{"compound": "Ba3Dy2O5Cl2", "space_group": "I4/mmm", "method": "HSE06", "remark": "4f levels left out", "theoretical Eg (direct) [eV]": 5.03}
{"compound": "Sr4ZrTe2O12", "space_group": "P-1", "method": "r2SCAN", "theoretical Eg (direct) [eV]": 3.82}
{"compound": "ZnP2H2", "space_group": "C2", "method": "HSE06", "theoretical Eg (direct) [eV]": 2.74}
{"compound": "UO2F2 (uranyl difluoride)", "space_group": "R-3m", "observed": "density 6.37 g/cm³", "method": "HSE06+D3", "theoretical Eg (direct) [eV]": 5.11, "density ρ [g/cm^3]": 6.63, "formation energy ΔEcp relative to the most competing phases [meV per atom]": -152}
{"compound": "ScGa7Al2O15", "space_group": "R-3", "method": "HSE06", "theoretical Eg (direct) [eV]": 5.34, "theoretical band gap in the presence of spin-orbit coupling [eV]": 5.25}
{"compound": "SrAl2S4", "space_group": "P21/c", "method": "HSE06", "theoretical Eg (direct) [eV]": 4.20}
{"compound": "InSbO4 (indium antimonate)", "space_group": "P21/c", "method": "HSE06", "theoretical Eg (direct) [eV]": 2.45}
{"compound": "KNa3O2", "space_group": "C2/m", "method": "r2SCAN", "theoretical Eg (direct) [eV]": 1.47}
{"compound": "Ca3Si2P2N8", "space_group": "P-4", "method": "r2SCAN", "theoretical Eg (direct) [eV]": 4.66}
{"compound": "CsLuCdTe3", "space_group": "Cmcm", "method": "HSE06", "theoretical Eg (direct) [eV]": 2.26}
{"compound": "Ca2SiS4", "space_group": "Fd-3m", "method": "HSE06", "theoretical Eg (direct) [eV]": 1.74}
{"compound": "Li2GeO3", "space_group": "Cmc21", "observed": "optical gap 6.0 eV", "method": "HSE06", "theoretical Eg (direct) [eV]": 5.73}